{"compound": "diuranium trioxide", "space_group": "P-4m2", "method": "r2SCAN", "mean atomic volume [Å³ per atom]": 14.5}
{"compound": "lanthanum copper oxytelluride", "space_group": "P4/nmm", "method": "PBE", "mean atomic volume [Å³ per atom]": 20.7}
{"compound": "Co2AsO3(AsO4)", "space_group": "R3", "system": "ISPIN = 1", "method": "r2SCAN+U", "mean atomic volume [Å³ per atom]": 12.4, "experiment": "Co2AsO3(AsO4) (P-1): volume 11.81 Å³/atom (295 K, diffraction)"}
{"compound": "Na3Hg", "space_group": "P6_3/mmc", "method": "r2SCAN", "mean atomic volume [Å³ per atom]": 28.1}
{"compound": "AgBrCl", "space_group": "C2/m", "method": "r2SCAN+rVV10", "mean atomic volume [Å³ per atom]": 24.7}
{"compound": "Nb3CN2", "space_group": "P-3m1", "method": "PBE", "mean atomic volume [Å³ per atom]": 11.0}
{"compound": "RbOH·H2O", "space_group": "Cmc21", "method": "r2SCAN+rVV10", "mean atomic volume [Å³ per atom]": 11.1}
{"compound": "Bi2SF4", "space_group": "R-3m", "method": "r2SCAN+rVV10", "mean atomic volume [Å³ per atom]": 14.9}
{"compound": "HgZnGeS4", "space_group": "Pc", "method": "HSE06", "mean atomic volume [Å³ per atom]": 23.4}
{"compound": "CePd4Al8", "space_group": "I4/mmm", "method": "r2SCAN", "mean atomic volume [Å³ per atom]": 16.3}
{"compound": "CrCl", "space_group": "Cmcm", "method": "r2SCAN+U+rVV10", "mean atomic volume [Å³ per atom]": 20.7}
{"compound": "ZrIr", "space_group": "Pnma", "method": "PBE", "mean atomic volume [Å³ per atom]": 18.6, "experiment": "ZrIr (Pm-3m): volume 18.26 Å³/atom (diffraction)"}